Calculated properties

DFT (PBEsol) predicts that AlSc<sub>3</sub> [#221] has an electronic density of states near the Fermi level (within about 0.2 eV) of 1.392 states/eV per atom, a mean Fermi speed of 2.315 10⁵ m/s, a G<sub>H</sub> of 45.26 GPa, a VRH-averaged elastic modulus E of 111.1 GPa, a C<sub>11</sub> of 112.8 GPa and a C<sub>12</sub> of 45.63 GPa.
HSE06 hybrid DFT gives FeLa<sub>2</sub>LiO<sub>6</sub> [#148] (remark: not the ground state) a unit-cell parameter a of 5.448 Å, a c of 13.05 Å, a ρ of 6.483 g cm⁻³, an average nearest-neighbor distance ⟨d<sub>NN</sub>⟩ of 1.974 Å, a shortest bond length from Li to its first coordination sphere of 2.035 Å and a maximum distance from Li to its first-shell neighbors of 2.035 Å.
DFT (PBEsol) gives NiCo<sub>2</sub>TiSi<sub>5</sub> [#156] (-0.8% [11-20] uniaxial strain) a R at 589 nm of 48.13 %, a n(589 nm) of 4.219, an extinction coefficient at 589 nm of 2.301, a n(193 nm) of 1.686 and an extinction coefficient at 193 nm of 2.751.
r2SCAN+SOC gives Mo<sub>2</sub>Ru<sub>2</sub>Nb<sub>3</sub> [#166] an electronic density of states near the Fermi level (within about 0.2 eV) of 0.869 states/eV per atom.
DFT (PBEsol) gives Ga<sub>7</sub>N<sub>2</sub>P<sub>2</sub>As<sub>3</sub> [#8] a ΔH<sub>f</sub> of -0.2 eV atom⁻¹.
DFT (PBEsol) predicts that Ta<sub>2</sub>BiGaO<sub>8</sub> [#8] (remark: doubtful) has an electron band mass of 2.68 mₑ.
DFT-LDA predicts that Al<sub>2</sub>Pt<sub>3</sub>Cu<sub>3</sub>Ni<sub>2</sub> [#6] (in the unit cell of Ni<sub>2</sub>Cu<sub>3</sub>Ag<sub>3</sub>Al<sub>2</sub>) has a net magnetic moment μ of 0.1 μ_B/atom.
HSE12s gives Sn<sub>2</sub>Cu<sub>4</sub>Sr [#140] (biaxial ε<sub>∥</sub> = -1.2%, (001) plane) an average volume per atom of 19 Å³ per atom.
RPA@r2SCAN gives cobalt metagermanate [#155] (NM calculation) an energy relative to the ferromagnetically initialized state of 1239 meV per Co atom.
r2SCAN meta-GGA gives AlHgAg<sub>2</sub>Sc<sub>4</sub> [#166] a ΔH<sub>f</sub> of -0.4 eV atom⁻¹.
r2SCAN meta-GGA gives Y4AuZn [P4/mmm] (+2.4% biaxial strain in the (001) plane) a strain perpendicular to the (001) plane of -2.558 %.
DFT-LDA predicts that SnSi2O6 [C222] (+2.4% biaxial strain in the (001) plane) has a calculated E<sub>g</sub> (direct) of 3.222 eV.
MS1 predicts that Co<sub>5</sub>Zr<sub>4</sub>Mg [#123] (remark: doubtful) has an electronic density of states near the Fermi level (within about 0.2 eV) of 0.539 states/eV per atom and a largest local spin magnetic moment μ<sub>spin</sub> of 1.474 μ_B.
HSE06 hybrid DFT gives CuCoRuTa [#47] (remark: doubtful: it includes the strain energy of another functional's geometry) a ΔH<sub>f</sub> of -0.2 eV atom⁻¹.
PET-OMat-S (machine-learned potential) gives Pt<sub>2</sub>MnTa [#139] a minimum optical phonon frequency ω<sub>min</sub> at the Γ point (imaginary modes negative) of 102.1 cm^-1.
r2SCAN meta-GGA predicts that zinc sulphide [#136] has an average volume per atom of 20 Å³ per atom. Experiment gives ZnS (4-layer polytype, P63mc) a volume of 19.81 Å³/atom (diffraction).
DFT (PBEsol) gives GaPd<sub>6</sub>Ca<sub>2</sub> [#12] an average volume per atom of 18 Å³ per atom.
r2SCAN meta-GGA gives Cu<sub>3</sub>NiCo [#44] (+5.4% shear deformation between [001] and [010]) an electronic density of states near the Fermi level (within about 0.2 eV) of 0.523 states/eV per atom, a spin polarization near the Fermi level of -32.38 %, a largest local spin magnetic moment μ<sub>spin</sub> of 1.960 μ_B, a strain energy of 10.63 meV atom⁻¹ and a tangential stress of 5.580 GPa.
OFR2 gives Rh2Pd7 [Fmmm] an electronic density of states near the Fermi level (within about 0.2 eV) of 1.720 states/eV per atom, a spin polarization near the Fermi level of -13.54 % and a largest local spin magnetic moment μ<sub>spin</sub> of 0.833 μ_B.
rVV10 predicts that MoVS<sub>3</sub>Se [#156] has an electronic density of states near the Fermi level (within about 0.4 eV) of 0.278 states/eV per atom, a spin polarization near the Fermi level of -36.21 %, a G<sub>H</sub> of 30.00 GPa, a VRH-averaged elastic modulus E of 75.69 GPa, a C<sub>11</sub> of 177.7 GPa and a C<sub>12</sub> of 49.28 GPa.
SevenNet-0 (machine-learned potential) gives CsLi2Cl3 [P-4m2] (remark: without LO-TO splitting) an ω<sub>max</sub>(Γ) of 351 cm^-1.
HSE06@PBE gives Al<sub>2</sub>YLaO<sub>6</sub> [#44] (6 GPa) a calculated E<sub>g</sub> (direct) of 5.987 eV.
HSE06 hybrid DFT predicts that lead zinc tungstate [#87] (6 GPa) has a ΔV/V of -3.576 %.
HSE06 hybrid DFT gives orthorhombic RbHg2ScTe4 [#23] (sheared by +1.5% between the [010] and [100] axes) an average nearest-neighbor distance ⟨d<sub>NN</sub>⟩ of 2.835 Å, a shortest bond length from Hg to its first coordination sphere of 2.654 Å and a maximum distance from Hg to its first-shell neighbors of 2.660 Å.
HSE06 hybrid DFT predicts that Ga<sub>2</sub>SiO<sub>5</sub> [#62] has a calculated E<sub>gap</sub> of 5.4 eV.
HSE12s gives La5Cd2Sn [I4/mcm] (-3.6% biaxial strain in the (001) plane) an electronic density of states near the Fermi level (within about 0.4 eV) of 1.191 states/eV per atom, a strain energy of 11.97 meV atom⁻¹ and an average in-plane stress (tensile positive) of -0.764 GPa.
rVV10 gives C<sub>20</sub>H<sub>17</sub>N<sub>3</sub>O<sub>3</sub> [#1] (1.5 GPa) a unit-cell parameter a of 5.242 Å, a unit-cell parameter b of 8.795 Å, a c of 9.137 Å, a ρ of 1.532 g cm⁻³, an average nearest-neighbor distance ⟨d<sub>NN</sub>⟩ of 1.145 Å and a shortest bond length from H to its first coordination sphere of 1.061 Å. Experiment gives C20H17N3O3 (P1) a = 5.707, b = 8.886, c = 9.503 Å (single crystal, 293 K, single-crystal X-ray diffraction, on the paper's own axes).
r2SCAN meta-GGA gives Au<sub>2</sub>La<sub>3</sub>Si<sub>4</sub> [#12] a Debye temperature Θ<sub>D</sub> from the average sound velocity of 324.5 K.
r2SCAN+D3(BJ) gives gold(III) chloride [#14] (2 GPa) a unit-cell parameter a of 6.176 Å, a unit-cell parameter b of 10.66 Å, a c of 6.019 Å, a ρ of 5.408 g cm⁻³, an average nearest-neighbor distance ⟨d<sub>NN</sub>⟩ of 2.281 Å and a shortest bond length from Au to its first coordination sphere of 2.258 Å. Experiment gives AuCl3 (P21/c) a = 6.57, b = 11.04, c = 6.44 Å (X-ray cell quoted from Acta Cryst. 11, on the paper's own axes). Experiment gives AuCl3 (P21/c) at ambient pressure a density of 4.7 g/cm³.
DFT (PBEsol) gives CdLi<sub>2</sub>SiS<sub>3</sub>Te [#8] an electron band mass of 0.24 mₑ.
rVV10 predicts that C<sub>19</sub>H<sub>15</sub>NO<sub>6</sub>S<sub>4</sub> [#2] has a minimum optical phonon frequency ω<sub>min</sub> at the Γ point (imaginary modes negative) of 36.66 cm^-1.
r2SCAN+rVV10 gives In<sub>2</sub>TaZr<sub>3</sub>C<sub>2</sub> [#156] an average volume per atom of 17 Å³ per atom.